Calculated properties

NiNb3S6 (space group P6322)
functional: r2SCAN
average volume per atom: 17.5 A^3/atom
experimental value: volume = 17.12 Å³/atom (diffraction)

WNiB2 (space group Pnma)
functional: r2SCAN
shear modulus of elasticity: 169.2 GPa
Young's modulus of elasticity: 433 GPa

L10 iron palladium, double counting: fixed, kelvin: 600
functional: PBEsol+DMFT at 600 K with a fixed double counting
magnetic-ion contribution to the states at the poorer edge of the DMFT gap (0 if there is no gap or a wide band sets it): 0.0 %

nickel monoselenide (NiSe) (space group P4/nmm)
functional: r2SCAN+rVV10
net magnetic moment μ: 0.00 μ_B/atom

Li2BaGeS4 (space group I-42m)
functional: r2SCAN+rVV10
density: 3.28 g/cm³
decomposition energy (negative if stable): -24 meV per atom
E_coh: 4.19 eV/atom
experimental value: density = 3.303 g/cm³ (tetragonal, calculated from X-ray cell)

Cs2RbTlBr6 (space group Fm-3m)
functional: r2SCAN+rVV10
density: 4.22 g/cm³
decomposition energy (negative if stable): 54 meV per atom
E_coh: 2.82 eV/atom

GeH3AsO6 (space group P1)
functional: r2SCAN+rVV10
average volume per atom: 8.8 A^3/atom

KZnN (space group P63/mmc)
functional: r2SCAN+rVV10
heat of formation: -0.07 eV/atom

cadmium pyrosulfate (CdS2O7) (space group C2)
functional: a fit to the RPA's screening (on r2SCAN's bands)
screening parameter μ: 1.40 Å⁻¹

NiCoF6 (space group C2/c)
functional: r2SCAN+U
heat of formation: -1.94 eV/atom

LiMn2FeO4 (space group Pmn21)
functional: r2SCAN
density: 4.14 g/cm³
decomposition energy (negative if stable): 17 meV per atom
E_coh: 4.94 eV/atom

Rb3P (space group Fm-3m)
functional: r2SCAN
net magnetic moment μ: 0.00 μ_B/atom

MgFeAs (space group P-62m)
functional: r2SCAN
site magnetic moment (max.): 2.70 Bohr magnetons
volume magnetization μ0M: 0.00 T
modulus of the electron spin polarization P(EF): 0.0 %
energy of the lowest non-ferromagnetic order relative to the ferromagnetic state: -29.8 meV per magnetic atom

HoZn2 (space group Imma)
functional: PBE
shear modulus of elasticity: 39.4 GPa
Young's modulus of elasticity: 99 GPa

half-Heusler HfPdSn
functional: PBE
average volume per atom: 21.5 A^3/atom
experimental value: volume = 20.83 Å³/atom (diffraction)

CaNi3 (space group R-3m)
functional: r2SCAN
density: 6.33 g/cm³
decomposition energy (negative if stable): -4 meV per atom
E_coh: 4.13 eV/atom
Fermi-level density of states: 0.69 per eV per atom

δ-aluminium oxide hydroxide (space group Pmn21)
functional: r2SCAN, at 0 K, by one route
spontaneous polarization: 22.9 μC cm⁻²

USbN (space group P4/nmm)
functional: r2SCAN
heat of formation: -1.19 eV/atom

CaCo (space group P63/mmc)
functional: r2SCAN
heat of formation: 0.31 eV/atom

CsK2FeF6 (space group F-43m)
functional: r2SCAN+U
average volume per atom: 17.8 A^3/atom

BeV2O2F2 (space group I41md)
functional: r2SCAN+U
average volume per atom: 9.9 A^3/atom

FeNiBeSi (space group P4/nmm)
functional: PBE
average volume per atom: 9.9 A^3/atom

BaCuVSe4 (space group I-4)
functional: HSE06
calculated smallest direct gap: 1.89 eV

Ba2CoGeO6 (space group C2)
functional: r2SCAN+U
average volume per atom: 13.7 A^3/atom

1T'''-moly disulfide
functional: r2SCAN+rVV10
density: 4.82 g/cm³
decomposition energy (negative if stable): 191 meV per atom
E_coh: 4.85 eV/atom
experimental value: MoS2 (P63/mmc): density = 5.024 g/cm³, cohesive energy = 5.13 eV per atom (heats of formation)

Cs2CuHgF6 (space group I4/mmm)
functional: r2SCAN
density: 6.05 g/cm³
decomposition energy (negative if stable): -15 meV per atom
E_coh: 3.39 eV/atom

NaVO3 (space group R-3)
functional: the learned potential PET-OMATPES, at its own relaxed structure and not DFT's
V0 (MLIP-relaxed structure): 18.88 A^3/atom
ML-potential energy of formation for structures optimised with the same potential: -2.375 eV/atom
ΔE_MLIP vs. competing phases (all phases MLIP-relaxed): 73 meV per atom
experimental value: NaVO3 (C2/c): formation enthalpy = -1148 kJ/mol (298 K, Barin's thermochemical tables); NaVO3 (Cc): volume = 13.74 Å³/atom (diffraction)

CaFe2SiN4 (space group Pmn21)
functional: r2SCAN
heat of formation: -0.75 eV/atom

Li2AgLuCl6 (space group P-31c)
functional: r2SCAN
density: 3.76 g/cm³
decomposition energy (negative if stable): 17 meV per atom
E_coh: 3.78 eV/atom

ScZnPS (space group P63mc)
functional: r2SCAN+rVV10
average volume per atom: 19.2 A^3/atom

Nb2Mo2O11 (space group C2/m)
functional: r2SCAN
heat of formation: -2.38 eV/atom

NaCaTiF6 (space group P-31c)
functional: r2SCAN
remark: the magnetic order is undecided
site magnetic moment (max.): 0.71 Bohr magnetons
volume magnetization μ0M: 0.09 T
energy of the lowest non-ferromagnetic order relative to the ferromagnetic state: 0.0 meV per magnetic atom